DFT results

When a Rb-on-Ba substitution (14-fold site) in tetragonal BaGe2P2 in P42mc (1/8 substitution) is calculated with r²SCAN+D3(BJ), the computed widest band gap in the vicinity of the Fermi level is 0.863 eV and the computed HOMO-LUMO gap is 0.000 eV.

We ran optB86b-vdW on a neutral B interstitial defect in orthorhombic Hf2IrO8W in Cmmm (24-site supercell) and found that its computed widest band gap in the vicinity of the Fermi level is 0.374 eV and its computed HOMO-LUMO gap is 0.000 eV.

We ran HSE06 hybrid DFT on a neutral Cu-on-Hf antisite in triclinic Cu2HfSSe2 in P-1 (24-site supercell) and found that its computed widest band gap in the vicinity of the Fermi level is 1.024 eV and its computed HOMO-LUMO gap is 0.000 eV.

We ran HISS on N substituting for S in Rb2TaSCl5 in I4mm (1 in 4) (remark: doubtful) and found that its computed widest band gap in the vicinity of the Fermi level is 2.677 eV.

When tetragonal Mg2S5Zn3 in I-4m2 is calculated with PBE0-1/3, the computed widest band gap in the vicinity of the Fermi level is 4.965 eV and the computed HOMO-LUMO gap is 4.965 eV.

When Pb4SSe3 in Cmmm is calculated with HSE06 hybrid DFT, the computed widest band gap in the vicinity of the Fermi level is 0.742 eV and the computed HOMO-LUMO gap is 0.742 eV.

When a Se-on-S substitution (2-fold site) in stibnite S3Sb2 in Pnma (1/24 substitution) is calculated with DD-r²SCANH, the computed widest band gap in the vicinity of the Fermi level is 1.887 eV and the computed HOMO-LUMO gap is 1.887 eV. As measured, undoped S3Sb2 (orthorhombic stibnite, Pnma) has a band gap of 1.7 eV (single crystal, optical absorption).

We ran GGA-PBEsol on alpha-K3NiO2 (remark: doubtful) and found that its computed widest band gap in the vicinity of the Fermi level is 0.976 eV.

We ran HSE06 hybrid DFT on a neutral Cd vacancy (site 1 of 5) in rhombohedral Cd5Se3Te4Zn2 in R3m (42-site supercell) (remark: doubtful: the run may have ended in a false, metastable or unconverged electronic or spin state) and found that its computed widest band gap in the vicinity of the Fermi level is 1.540 eV and its computed HOMO-LUMO gap is 0.000 eV.

When orthorhombic HgINO3 in Pnma is calculated with rVV10, the computed widest band gap in the vicinity of the Fermi level is 1.953 eV and the computed HOMO-LUMO gap is 1.953 eV.

When monoclinic Ge5Se2Sn2Te5 in Cm is calculated with MS2, the computed widest band gap in the vicinity of the Fermi level is 0.404 eV and the computed HOMO-LUMO gap is 0.404 eV.

We ran HSE06 hybrid DFT on orthorhombic As3Ga2In in Pmm2 and found that its computed widest band gap in the vicinity of the Fermi level is 0.870 eV and its computed HOMO-LUMO gap is 0.870 eV.

We ran HSEsol on a Nb-on-Ga substitution in tetragonal Ga2S2Te in I41md (1/16 substitution) and found that its computed widest band gap in the vicinity of the Fermi level is 1.643 eV, its computed HOMO-LUMO gap is 1.643 eV, its total spin moment per cell is 2 μB and its maximum site-projected spin moment is 1.384 μB.

We ran HSE06 hybrid DFT on rock-salt GaN and found that its computed widest band gap in the vicinity of the Fermi level is 1.944 eV and its computed HOMO-LUMO gap is 1.944 eV. In the lab, GaN (2H, P63mc) shows a band gap of 3.44 eV (direct).

We ran PBEsol0 on an In-on-La substitution (site 1 of 4) in H-type La2O7Si2 (1/8 substitution) and found that its computed widest band gap in the vicinity of the Fermi level is 5.960 eV and its computed HOMO-LUMO gap is 5.960 eV.

We ran r2SCAN meta-GGA on a Sc-on-Pt substitution in pyrite N2Pt (1/8 substitution) and found that its computed widest band gap in the vicinity of the Fermi level is 0.663 eV and its computed HOMO-LUMO gap is 0.000 eV.

We ran TM on stannite Cu2SiTe4Zn and found that its computed widest band gap in the vicinity of the Fermi level is 0.364 eV and its computed HOMO-LUMO gap is 0.364 eV. Experiment gives Cu2SiTe4Zn (I-42m) a band gap of 1.47 eV (stannite, 300 K, direct).

We ran HSE12s on a neutral Fe vacancy in monoclinic FePSe in P21/c (48-site supercell) (remark: doubtful) and found that its computed widest band gap in the vicinity of the Fermi level is 0.623 eV.

When rhombohedral GaN8ScY6 in R-3m is calculated with HSE06 hybrid DFT, the computed widest band gap in the vicinity of the Fermi level is 1.267 eV and the computed HOMO-LUMO gap is 1.267 eV.

When a Ca-on-Y substitution (site 1 of 3) in monoclinic InN6Sc2Y3 in C2 (1/9 substitution) is calculated with HSE06 hybrid DFT, the computed widest band gap in the vicinity of the Fermi level is 1.855 eV and the computed HOMO-LUMO gap is 0.000 eV.

We ran HSE06 hybrid DFT on monoclinic BaSe3Si in C2/m and found that its computed widest band gap in the vicinity of the Fermi level is 3.088 eV and its computed HOMO-LUMO gap is 3.088 eV.

We ran HISS on a P-on-Sb substitution in triclinic BrF3RbSb in P-1 (1/6 substitution) and found that its computed widest band gap in the vicinity of the Fermi level is 5.191 eV and its computed HOMO-LUMO gap is 5.191 eV.

When elpasolite-type F6FeK2Li is calculated with r2SCAN meta-GGA, the computed widest band gap in the vicinity of the Fermi level is 2.664 eV and the computed HOMO-LUMO gap is 2.664 eV.

When a P-on-Se substitution (site 6 of 6) in trigonal HfPtSe6Zr in P3m1 (1/24 substitution) is calculated with HSE06 hybrid DFT, the computed widest band gap in the vicinity of the Fermi level is 0.474 eV and the computed HOMO-LUMO gap is 0.000 eV.

When monoclinic Ag2S5Sr2Zr in C2/m is calculated with GW (G₀W₀@r²SCAN), the computed widest band gap in the vicinity of the Fermi level is 1.227 eV and the computed HOMO-LUMO gap is 1.227 eV.

We ran r2SCAN meta-GGA on trigonal Cl6LiRbTe in P312 and found that its computed widest band gap in the vicinity of the Fermi level is 3.366 eV and its computed HOMO-LUMO gap is 3.366 eV.

When α-Ga2O3 is calculated with B1WC, the computed widest band gap in the vicinity of the Fermi level is 4.349 eV and the computed HOMO-LUMO gap is 4.349 eV. Measurements on it find a band gap of 5.1 eV (α, corundum).

We ran HSE06 hybrid DFT on a Na-on-Ca substitution in tetragonal B2C2Ca in I4/mcm (1/8 substitution) and found that its computed widest band gap in the vicinity of the Fermi level is 1.067 eV and its computed HOMO-LUMO gap is 0.000 eV.

When S substituting for O in Bi4Si3O12 in I-43d (1 in 24) is calculated with HSE06 hybrid DFT, the computed widest band gap in the vicinity of the Fermi level is 4.696 eV and the computed HOMO-LUMO gap is 4.696 eV. When undoped Bi4Si3O12 (I-43d) is measured, the optical gap is 4.35 eV (single crystal, transmission cut-off wavelength).

When Al substituting for Hg in Cu2HgI4 in P-42m (1 in 4) is calculated with HSE06 hybrid DFT, the computed widest band gap in the vicinity of the Fermi level is 1.345 eV and the computed HOMO-LUMO gap is 0.000 eV. When Cu2HgI4 (I-42m) is measured, the band gap is 1.96 eV (film, optical measurement).

We ran HISS on a Hf-on-W substitution in wolframite-type O4WZn (1/4 substitution) and found that its computed widest band gap in the vicinity of the Fermi level is 4.996 eV and its computed HOMO-LUMO gap is 0.185 eV.

We ran DFT-LDA on Mg2Si2P3As in C2 and found that its computed widest band gap in the vicinity of the Fermi level is 1.165 eV and its computed HOMO-LUMO gap is 1.165 eV.